PBE+D3(BJ) run on diantimony trisulfide (C2/m, #12), +3% biaxial strain in the (001) plane, other dimensions held finished: computed direct gap Eg,dir = 0.781 eV [observed: unstrained Sb2S3 (Pnma): smallest direct gap = 1.72 eV (single crystal, optical absorption)]
PBE+D3(BJ) run on BiSbTe3 (R3m, #160), +1.5% uniaxial strain along [1-100], other dimensions held (remark: doubtful: the gap is so narrow that the bands may be crossed or inverted) finished: computed direct gap Eg,dir = 0.057 eV
LDA (VWN) run on ordered ZnSe0.5Te0.5 (P3m1, #156) finished: computed direct gap Eg,dir = 0.354 eV [observed: ZnSe0.5Te0.5 (alloy, F-43m): band gap = 2.12 eV]
HSE06 run on cubic perovskite cesium cadmium trichloride finished: computed direct gap Eg,dir = 3.707 eV [observed: CsCdCl3 (P63/mmc): optical gap = 4.75 eV (optical absorption)]
LDA run on ordered Ga0.4Al0.6Sb (Imm2, #44), -2.25% biaxial strain in the (100) plane, other dimensions held finished: computed direct gap Eg,dir = 0.870 eV
HSE06@PBE run on ordered W0.5Mo0.5O3 (P4mm, #99), -1% biaxial strain in the (001) plane finished: computed direct gap Eg,dir = 1.807 eV
HSE06 run on Sb2OSe2 (P4/nmm, #129) (remark: doubtful: the gap is so narrow that the bands may be crossed or inverted) finished: computed direct gap Eg,dir = 0.121 eV
optB88-vdW run on Cd4PTe2Br (Pmm2, #25), +1.6% uniaxial strain along [100] finished: computed direct gap Eg,dir = 0.252 eV
HSE06@PBE run on zirconium nitride fluoride (F-43m, #216), +1% uniaxial strain along [001] finished: computed direct gap Eg,dir = 5.427 eV
PBE0 run on BaAl2TiO6 (R32, #155) finished: computed direct gap Eg,dir = 3.609 eV
HSE06 run on Cd2TiSnO6 (R3, #146), +2% biaxial strain in the (0001) plane finished: computed direct gap Eg,dir = 3.746 eV
PBEsol run on dimagnesium silicate (Fd-3m, #227) finished: computed direct gap Eg,dir = 4.881 eV [observed: Mg2SiO4 (forsterite, Pnma): optical gap = 7.5 eV (single crystal, onset of absorption, possibly excitonic, band gap may be higher, optical transmission)]
HSE06@PBE run on chalcopyrite silver selenogallate finished: computed direct gap Eg,dir = 1.268 eV [observed: band gap = 1.8 eV (chalcopyrite, 298 K, direct)]
PBEsol run on m-lithium zirconium oxide, -1% biaxial strain in the (001) plane finished: computed direct gap Eg,dir = 3.844 eV [observed: unstrained Li2ZrO3 (C2/c): smallest direct gap = 5.5 eV (powder, UV-vis diffuse reflectance)]
PBEsol0 run on cubic barium metatitanate finished: computed direct gap Eg,dir = 3.854 eV [observed: band gap = 3.41 eV (thermal gap from high-temperature equilibrium conductivity (above 600 C), conductivity minimum vs PO2)]
HSE06@PBE run on magnesium diiodide (P6_3mc, #186) finished: computed direct gap Eg,dir = 4.763 eV
PBEsol run on Al3P2Sb (Imm2) finished: computed direct gap Eg,dir = 0.650 eV
HSE06@PBE run on hexagonal trisodium antimonide, at 6 GPa finished: computed direct gap Eg,dir = 1.659 eV [observed: Na3Sb (hexagonal, P63/mmc): band gap = 1.1 eV (n-type photocathode)]
LDA run on CdZrCSe (P3m1), +1% uniaxial strain along [0001] finished: computed direct gap Eg,dir = 1.088 eV
PBE+D3(BJ) run on MoSSe (Cm, #8), +1.5% biaxial strain in the (100) plane finished: computed direct gap Eg,dir = 1.099 eV
HSE06 run on NaLi2CuTiSe4 (P-42m, #111), at 4 GPa finished: computed direct gap Eg,dir = 3.002 eV
GW (G₀W₀@PBE) run on alpha-lithium aluminium oxide, -0.5% uniaxial strain along [0001] finished: computed direct gap Eg,dir = 9.065 eV
SCAN run on La4Zr3O12 (R-3), -1% biaxial strain in the (0001) plane finished: computed direct gap Eg,dir = 4.613 eV
HSE06@PBE run on wurtzite aluminium nitride (P6_3mc, #186), +0.75% biaxial strain in the (0001) plane finished: computed direct gap Eg,dir = 5.226 eV [observed: unstrained AlN (wurtzite, P63mc): band gap = 6.0 eV (300 K)]
r2SCAN run on ordered K1.5Li1.5P0.5As0.5 (R3m, #160) finished: computed direct gap Eg,dir = 1.741 eV
GW (G₀W₀@PBE) run on beta-cristobalite silicon(IV) oxide (I-42d, #122), -0.5% biaxial strain in the (001) plane finished: computed direct gap Eg,dir = 8.872 eV [observed: unstrained SiO2 (P42/mnm): optical gap = 8.75 eV (single crystal, 290 K, optical absorption threshold)]
HSEsol run on PbSrTi2O6 (P4mm, #99) finished: computed direct gap Eg,dir = 3.706 eV
PBE run on ordered GeZr0.5Ti0.5O4 (P2, #3), +1.5% biaxial strain in the (001) plane, other dimensions held finished: computed direct gap Eg,dir = 2.680 eV
HSE06@PBE run on 4H-carborundum, -0.5% biaxial strain in the (0001) plane finished: computed direct gap Eg,dir = 4.405 eV [observed: unstrained SiC (3C, F-43m): smallest direct gap = 6.0 eV (298 K)]
HSE06 run on Zn4S3Se (P3m1) finished: computed direct gap Eg,dir = 2.808 eV
PBE0 run on NbBr4 (C2/m), +1.5% biaxial strain in the (100) plane finished: computed direct gap Eg,dir = 2.498 eV
HSE06@PBE run on ordered MgGe0.5Si0.5O3 (R3, #146), -2.4% biaxial strain in the (0001) plane finished: computed direct gap Eg,dir = 7.065 eV